Calculated properties

Crystal; Space group; Case; measured; Functional; Calculated smallest direct gap [eV]
GaAl4P5; I-4m2; -; -; HSE06; 2.427
ordered Sn0.5Ge0.5Te; Cm, No. 8; (010) face, d_slab = 6.4 Å; -; HSE06@PBE; 0.769
Ta2O5 (tantalum pentoxide); Pmmn, No. 59; (010) face, d_slab = 19.5 Å; bulk Ta2O5 (Amm2): band gap = 4.0 eV (powder, diffuse reflectance); HSE06@PBE; 3.873
rutile titanium dioxide; -; -; smallest direct gap = 3.2 eV (rutile); PBE+U; 2.420
B3 zinc oxide; -; (110) face, d_slab = 9.7 Å; bulk ZnO (zinc blende, F-43m): band gap = 3.27 eV; HSE06@PBE; 2.782
ordered Ge0.5Si0.5O2; P2_1/c, No. 14; (010) face, d_slab = 6.6 Å; -; HSE06@PBE; 4.656
InI; Cmcm; (010) surface, 6.2 Å film; -; r²SCAN; 2.578
wurtzite zinc telluride; -; (11-20) face, d_slab = 6.4 Å; ZnTe (P63mc): optical gap = 3.13 eV (nanostructure, 1.5 nm, (11-20) face, UV-Vis absorption); HSE06@PBE; 3.085
tetragonal magnesium fluoride; -; (100) face, d_slab = 4.6 Å; bulk MgF2 (P42/mnm): band gap = 12.2 eV; HSE06@PBE; 8.763
NaBiS2; R-3m; (11-20) surface, 8.1 Å film; NaBiS2 (alloy, Fm-3m): band gap = 1.4 eV (nanostructure, optical absorption); PBEsol; 2.009
PbSn3O4; P4mm, No. 99; free-standing 2D crystal, 1 monolayer; -; PBE+D3(BJ); 2.784
Al3PAs2; P3m1, No. 156; (11-20) face, d_slab = 4.0 Å; -; PBE0@PBE; 3.641